r²SCAN+rVV10 gives Ag₂CdSnTe₃Se in Cm, no. 8 a K_0 of 45 GPa. DFT (r2SCAN) predicts that LiCu7Sb8F48 in Fm-3m has a K_0 of 56 GPa. r²SCAN+rVV10 gives Ag₂CdSiTeSe₃ in Cm, no. 8 a K_0 of 48 GPa. DFT (PBEsol) gives the La-Ni-Sn compound LaNiSn in Pnma, no. 62 a K_0 of 77 GPa. r²SCAN+U predicts that NiAlW2O8 in P1 has a K_0 of 205 GPa. r²SCAN+rVV10 gives CrGeS₃ in R-3, no. 148 a K_0 of 43 GPa. DFT (r2SCAN) gives Na2SiOS2 in Cmc21 a K_0 of 29 GPa. DFT (r2SCAN) predicts that Gd2O2(CO3) in Cmcm has a K_0 of 134 GPa. r²SCAN+rVV10 gives hexagonal antiperovskite Ba₃BiN a K_0 of 29 GPa. r²SCAN+rVV10 gives Y₅W₂O₁₂ (yttrium tungsten oxide) in C2/m, no. 12 a K_0 of 177 GPa. DFT (r2SCAN) predicts that TbRhGe (terbium rhodium germanide) in Pnma, no. 62 has a K_0 of 127 GPa. DFT (r2SCAN) gives HoPd₃S₄ (holmium palladium sulfide) in Pm-3n, no. 223 a K_0 of 118 GPa. r²SCAN+rVV10 predicts that Zn₂BeO₃ (zinc beryllium oxide) in Cmc2₁, no. 36 has a K_0 of 175 GPa. DFT (r2SCAN) predicts that Sc₆AsS₃ in C2/m, no. 12 has a K_0 of 80 GPa. DFT (r2SCAN) gives Ca₃Ga₃N₅ (calcium gallium nitride) in P-1, no. 2 a K_0 of 110 GPa. DFT (r2SCAN) gives Ho2MgTe4 in Fd-3m a K_0 of 44 GPa. DFT (r2SCAN) predicts that BaPbSi₂O₆ in Cmcm, no. 63 has a K_0 of 68 GPa. DFT (r2SCAN) predicts that matlockite-type BaIF in P4/nmm, no. 129 has a K_0 of 29 GPa. When it is measured, the bulk modulus is 47 GPa. r²SCAN+rVV10 predicts that Sc₂GeO₅ in C2/c, no. 15 has a K_0 of 128 GPa. DFT (r2SCAN) predicts that Ba₅Nb₅O₁₇ (barium niobium oxide) in Immm, no. 71 has a K_0 of 104 GPa. r²SCAN+rVV10 gives defect chalcopyrite CdAl2Se4 in I-4 a K_0 of 41 GPa. Experiment gives it a bulk modulus of 52.1 GPa (defect chalcopyrite, second-order Birch-Murnaghan fit, high-pressure X-ray diffraction). r²SCAN+D4 gives Y₃Zr₂N₄ (yttrium zirconium nitride) in P-3m1, no. 164 a K_0 of 152 GPa. r²SCAN+U gives clinopyroxene CaMgSi₂O₆ a K_0 of 116 GPa. As measured, it has a bulk modulus of 111.8 GPa (pyroxene, 300 K, isothermal). DFT (r2SCAN) predicts that the Sr-Ir-Ga compound SrIr₂Ga₃ in Cmcm, no. 63 has a K_0 of 112 GPa. r²SCAN+U gives ScVO₄ (scandium vanadium oxide) in Cmcm, no. 63 a K_0 of 91 GPa. In the lab, ScVO4 (zircon, I41/amd) shows a bulk modulus of 178 GPa (300 K, high-pressure powder XRD). DFT (r2SCAN) predicts that CsCl-type MgRh has a K_0 of 128 GPa. r²SCAN+rVV10 predicts that ZnBeO₂ (zinc beryllium oxide) in I-42d, no. 122 has a K_0 of 186 GPa. DFT (r2SCAN) predicts that HfTi₂N₄ (hafnium titanium nitride) in Pnma, no. 62 has a K_0 of 211 GPa. DFT (r2SCAN) predicts that Li₃La₂(BO₃)₃ in P2₁/c, no. 14 has a K_0 of 102 GPa. r²SCAN+rVV10 gives YZr₂N₃ (yttrium zirconium nitride) in P-3m1, no. 164 a K_0 of 235 GPa. DFT (PBEsol) predicts that Nb3Te4 in P63/m has a K_0 of 69 GPa. As measured, Nb3Te4 (P63/m) has a bulk modulus of 70 GPa (synchrotron powder X-ray diffraction in a diamond anvil cell). DFT (r2SCAN) predicts that the Ti-Ir-Ga compound Ti₂IrGa₃ in P6₃/mmc, no. 194 has a K_0 of 142 GPa.